{"compound": "monoclinic CrVO4", "space_group": "No. 4", "experiment": "CrVO4 (orthorhombic CrVO4-type (phase III), Cmcm): bulk modulus = 63 GPa (300 K, high-pressure powder XRD)", "method": "r2SCAN+U", "bulk modulus B_0 [GPa]": 178}
{"compound": "Cs4Al2S5", "space_group": "P-1", "method": "HSE06", "theoretical lowest direct bandgap [eV]": 4.09, "theoretical E_g^SOC [eV]": 4.09}
{"compound": "monoclinic YbV2O6", "space_group": "No. 12", "method": "r2SCAN+U", "remark": "One structure of this formula that might lie lower, YbV2O6 (structure by analogy, space group Pnma, with 36 atoms in its primitive cell), went uncalculated, so the energy above the hull may be too low", "energy above the convex hull [meV per atom]": 60}
{"compound": "trigonal YSiBO5", "space_group": "No. 144", "method": "HSE06", "theoretical lowest direct bandgap [eV]": 7.27, "theoretical E_g^SOC [eV]": 7.20}